First-principles data

- MgSc2HfO6 [R-3]: r²SCAN+D3(BJ)-ATM calculated E_g^dir 5.279 eV
- Ba₂AlTaO₆ [Fm3̄m, cubic]: HSEsol calculated VBM–CBM gap 5.05 eV
- CaPb₃ [Pm3̄m, cubic]: DFT-PBEsol average DOS within approximately ±0.4 eV of the Fermi level 0.432 states/eV per atom, Γ-point frequency of the computational cell's topmost phonon branch 157.0 cm-1
- La2CuZnAl6 [P4mm]: DFT-HSE06 E_f -0.52 eV atom⁻¹
- rock salt CrC: DFT-r2SCAN average DOS within approximately ±0.2 eV of the Fermi level 0.516 states/eV per atom, Fermi velocity averaged over the Fermi surface 2.556 10⁵ m/s, spin polarization P close to the Fermi level 75.66 %, largest local magnetic moment (spin contribution) 2.024 μB
- Ti5Ni3 [P4/mmm]: DFT-PBEsol cell length a 2.956 angstrom, c-axis lattice parameter 12.74 angstrom, density ρ 6.198 g cm⁻³, nearest-neighbor distance averaged over all atoms 2.580 angstrom
- NiCoGa₂ [P4/mmm, tetragonal]: RPA@PBEsol (remark: doubtful: it includes the strain energy of another functional's geometry) E_f -0.30 eV atom⁻¹
- ZrTiPd [P4/nmm]: PET-OMat-S (machine-learned potential) (remark: doubtful: it relaxed to a cell whose proportions differ from the given one's by over 8%) lowest zone-centre optic mode frequency (negative when imaginary) 71.85 cm-1
- LaCuS₂ [P3m1, trigonal], +2.25% shear strain between [0001] and [1-100]: HISS calculated E_g^dir 3.454 eV, elastic strain energy 0.699 meV atom⁻¹, shear stress 0.443 GPa
- ScCdInO₄ [R3m, rhombohedral]: DFT-PBEsol (remark: without LO-TO splitting) ω_max(Γ) 577 cm-1
- TiCo4Cu3 [I4/mmm], on the lattice of TiCo4Al3: PBEsol+DMFT calculated VBM–CBM gap 0.00 eV
- As₂GaN₃ [P3m1, trigonal]: DFT (LDA) (remark: doubtful: it relaxed to a cell whose proportions differ from the given one's by over 8%) volume 14.8 A^3/atom
- orthorhombic ZnSiN2 [Pna21], +1% biaxial strain in the (001) plane: DFT-r2SCAN (remark: without LO-TO splitting) ω_max(Γ) 937 cm-1
- In₃B₄P₆As [R3m, rhombohedral]: DFT (LDA) (remark: doubtful: it includes the strain energy of another functional's geometry) E_f 0.11 eV atom⁻¹
- Zn₃CuO₄ [Pm3̄m, cubic]: r²SCAN+D3(BJ) average DOS within approximately ±0.4 eV of the Fermi level 0.181 states/eV per atom, Γ-point frequency of the computational cell's topmost phonon branch 482.4 cm-1
- kesterite AgCuZnSnSe₄: HSE12 volume 24.9 A^3/atom
- SrBi₂O₆ [P3̄1m, trigonal], at 6 GPa: DFT-PBEsol volume 14.8 A^3/atom; vs experimental value: SrBi2O6 (P-31m) at ambient pressure: volume = 15.77 Å³/atom (diffraction)
- SrAl₂S₄ [I422, tetragonal], -1.6% biaxial strain in the (110) plane: DFT (LDA) elastic strain energy 4.060 meV atom⁻¹, average of the two in-plane principal stresses (tension taken as positive) -1.818 GPa
- CaZrP₂O₈ [C2/m, monoclinic]: DFT (LDA) electron effective mass m* 1.76 m_e
- Na₃LuBrCl₅ [P1, triclinic]: r²SCAN+D3(BJ)-ATM+SOC volume 26.1 A^3/atom
- MgSnO3 [Pnma]: DFT-HSE06 calculated E_g^dir 4.083 eV
- Sc₅FeSe₆ [P3̄1m, trigonal]: DFT-r2SCAN (remark: not the ground state) transverse wave speed c_T in a polycrystalline solid 2.808 km s⁻¹, elastic Debye temperature θ_D 341.0 K
- Na₂TaBiO₆ [R3, rhombohedral]: SevenNet-l3i5+D3(BJ) (machine-learned potential) elastic modulus C44 42.66 GPa, VRH Poisson's ratio 0.320, speed of sound (longitudinal, polycrystalline) 5.386 km s⁻¹, transverse wave speed c_T in a polycrystalline solid 2.770 km s⁻¹, elastic Debye temperature θ_D 397.2 K
- GeBiSe₃ [P3̄1m, trigonal]: MACE-MPA-0+D3(BJ) (machine-learned potential) G_VRH 15.22 GPa, polycrystalline Young's modulus (Hill) 39.13 GPa, elastic modulus C11 61.31 GPa, elastic modulus C12 22.34 GPa, elastic modulus C13 15.48 GPa, elastic modulus C33 47.88 GPa